{"compound": "InSb3S3Te3", "space_group": "Pm, No. 6", "system": "lattice fixed to that of BiSb3S3Te3", "method": "r2SCAN0", "theoretical smallest direct gap [eV]": 1.499}
{"compound": "Cu2CdSiSe2Te2", "space_group": "Fmm2, No. 42", "method": "HSE", "theoretical smallest direct gap [eV]": 1.208}
{"compound": "MgCd3S2TeSe", "space_group": "Pm, No. 6", "method": "HSEsol", "theoretical smallest direct gap [eV]": 1.416}
{"compound": "Au2ZnGeSe4", "space_group": "Pmn21", "method": "GW (G0W0@r2SCAN)", "theoretical smallest direct gap [eV]": 1.388}
{"compound": "BeMg2SeTe2", "space_group": "Imm2", "system": "+1.2% biaxial strain in the (010) plane", "method": "HSEsol", "theoretical smallest direct gap [eV]": 2.510, "median energy of the optical transitions [eV]": 6.012}
{"compound": "BeCu2GeSe4", "space_group": "I-42m, No. 121", "method": "HSE", "theoretical smallest direct gap [eV]": 0.802}
{"compound": "C18H18Cl2N2O2", "space_group": "P-1, No. 2", "system": "(010) biaxial strain, ε∥ = -3%, ε⊥ = 0", "method": "SOGGA11", "theoretical smallest direct gap [eV]": 3.164}
{"compound": "CsAuHgS2", "space_group": "Cmme, No. 67", "method": "DD-RSH-CAM", "theoretical smallest direct gap [eV]": 3.299}
{"compound": "Sc6AlN7", "space_group": "I4/mmm", "system": "at 4.5 GPa", "method": "HSE", "theoretical smallest direct gap [eV]": 0.954}
{"compound": "Sr3PSb", "space_group": "Pmmn", "method": "HSE", "theoretical smallest direct gap [eV]": 1.485, "median energy of the optical transitions [eV]": 3.933}
{"compound": "ZnTe", "space_group": "F-43m", "system": "+3.6% shear strain between [110] and [001]", "method": "PBEsol+D3(BJ)", "theoretical smallest direct gap [eV]": 1.269, "lab value": "unstrained ZnTe (F-43m): band gap 2.26 eV"}
{"compound": "MgSbTe2I", "space_group": "C2/m, No. 12", "method": "DD-r2SCANH", "theoretical smallest direct gap [eV]": 1.942}
{"compound": "Cs4RbAgO2Se", "space_group": "P4/mmm, No. 123", "method": "HSE", "theoretical smallest direct gap [eV]": 2.286}
{"compound": "Mg2CdZnTe4", "space_group": "Cm, No. 8", "system": "under uniaxial strain of -1.5% in the [001] direction, other dimensions fixed", "method": "GW (G0W0@PBEsol)", "theoretical smallest direct gap [eV]": 2.325}
{"compound": "SrTiO3", "space_group": "R3c", "method": "MS-B86bl", "theoretical smallest direct gap [eV]": 2.201, "lab value": "SrTiO3 (cubic perovskite, Pm-3m): smallest direct gap 3.75 eV"}
{"compound": "Bi4Te4SeS", "space_group": "P2/m, No. 10", "system": "-2.25% [010] uniaxial strain", "method": "GW (G0W0@r2SCAN)", "theoretical smallest direct gap [eV]": 0.769}
{"compound": "RbKOsO2F4", "space_group": "Cm, No. 8", "system": "12 GPa", "method": "HSE", "theoretical smallest direct gap [eV]": 3.176}
{"compound": "Rb2CsRhF6", "space_group": "Fm-3m, No. 225", "method": "r²SCAN", "theoretical smallest direct gap [eV]": 2.851}
{"compound": "NaYPo2", "space_group": "R-3m", "method": "HSE", "theoretical smallest direct gap [eV]": 2.429}
{"compound": "BaBi2O4", "space_group": "R-3m, No. 166", "method": "vdW-DF2", "theoretical smallest direct gap [eV]": 2.579}
{"compound": "In2GeTe", "space_group": "I-42d", "method": "HSE", "theoretical smallest direct gap [eV]": 0.413}
{"compound": "Zn3CdGa2N2O4", "space_group": "P1, No. 1", "method": "TASK", "theoretical smallest direct gap [eV]": 1.941}
{"compound": "Hg6S5Se", "space_group": "C222, No. 21", "system": "lattice fixed to that of Cd6S5Se", "method": "HSE", "theoretical smallest direct gap [eV]": 0.295}
{"compound": "BaCu2SiTe4", "space_group": "I222, No. 23", "method": "r²SCAN", "theoretical smallest direct gap [eV]": 0.214}